Computed values

2H-WSe₂
functional: GW (G0W0@PBE)
remark: doubtful
calculated band-gap energy: 1.38 eV
measured: band gap = 1.2 eV (n-type)

NaTaSO₂ (space group P4/mmm), -1% biaxial strain in the (110) plane
functional: HSE06@PBE
calculated band-gap energy: 2.56 eV

WNbCN (space group R3m)
functional: r2SCAN
mean density of states in a window of roughly ±0.2 eV centred on E_F: 0.334 states/eV per atom
avg. Fermi velocity v_F: 6.375 10⁵ m/s

Sc2YAlO6 (space group P-6m2)
functional: PBEsol
remark: doubtful
directionally averaged hole effective mass (harmonic mean): 2.733 m0

ReSSe, isolated sheet
functional: r2SCAN
mean density of states in a window of roughly ±0.2 eV centred on E_F: 0.550 states/eV per atom

SnGe (space group C2/m)
functional: revTPSS
DOS at E_F: 0.464 states/eV per atom

RuNi₃Si₄ (space group R3)
functional: SevenNet-0 (machine-learned potential)
ΔH_f: -0.54 eV per atom

TaN (space group P63mc)
functional: MACE-MPA-0 (machine-learned potential)
remark: doubtful: it relaxed to a cell whose proportions differ from the given one's by over 8%
cell volume per atom: 12.7 A^3/atom
measured: TaN (P6/mmm): volume = 11.28 Å³/atom (diffraction)

Ta₂Nb₂CN₃ (space group P3m1)
functional: optB88-vdW
mean density of states in a window of roughly ±0.2 eV centred on E_F: 0.273 states/eV per atom

Ga₃AlP₃Sb (space group Amm2)
functional: r2SCAN
calculated E_g^dir: 0.430 eV

wurtzite LiF (space group P63mc), +2% biaxial strain in the (11-20) plane, other dimensions held
functional: PBEsol
calculated E_g^dir: 7.416 eV
measured: unstrained LiF (Fm-3m): band gap = 14.0 eV

PdB (space group Pnma)
functional: r2SCAN
remark: doubtful: it relaxed to a cell whose proportions differ from the given one's by over 8%
mean density of states in a window of roughly ±0.2 eV centred on E_F: 0.332 states/eV per atom

La₂O₂Te (space group I4/mmm), on the lattice of Gd2O2Te
functional: PBEsol
remark: without LO-TO splitting
top zone-centre optical mode: 479 cm⁻¹

PtPdSi2 (space group Pmn21), -1% uniaxial strain along [100]
functional: PBEsol
mean density of states in a window of roughly ±0.2 eV centred on E_F: 0.264 states/eV per atom
strain energy per atom: 0.643 meV atom⁻¹
uniaxial stress (tension positive): -1.101 GPa

CuIn₅Se₈ (space group P4̄2m)
functional: PBE0
calculated E_g^dir: 1.761 eV
measured: CuIn5Se8 (P-42m): band gap = 1.32 eV (film)

alpha′-CoFe, +2.4% uniaxial strain along [001], other dimensions held
functional: LDA
net magnetization: 2.16 Bohr magnetons per atom
measured: unstrained CoFe (Pm-3m): saturation moment per atom = 2.4 μB (nearly complete atomic order)

SiGeP2O (space group P21)
functional: LAK
effective mass of electrons: 0.44 m0

Rb2Mg8YLuSb8 (space group C2/m), +2% biaxial strain in the (001) plane
functional: PBEsol
largest Mg–ligand distance in the first coordination shell: 3.349 Å
lattice strain Δd/d_0 of the (001) planes: -1.433 %

WSeTe (space group P6₃mc), -1% uniaxial strain along [11-20]
functional: PBE+D3(BJ)
calculated E_g^dir: 1.422 eV

LiH2OCl (space group Cmcm), +1.5% biaxial strain in the (100) plane
functional: r2SCAN
remark: without LO-TO splitting
top zone-centre optical mode: 3532 cm⁻¹

GeSn₂C₂ (space group Imm2), at 0.5 GPa
functional: LDA
remark: doubtful: the average over energy may be far from the value at the Fermi level itself, and can even change the other way
mean density of states in a window of roughly ±0.2 eV centred on E_F: 0.297 states/eV per atom

LiAuF₆ (space group R3̄), +1.6% biaxial strain in the (0001) plane, other dimensions held
functional: r2SCAN
lowest zone-centre optic mode frequency (negative when imaginary): 115.6 cm⁻¹

ErCr₄Al₈ (space group I4/mmm)
functional: PBE
ΔH_f: -0.21 eV per atom

PbSiGe₂ (space group P3m1), on the lattice of SnSiGe2
functional: rev-vdW-DF2
mean density of states in a window of roughly ±0.2 eV centred on E_F: 0.127 states/eV per atom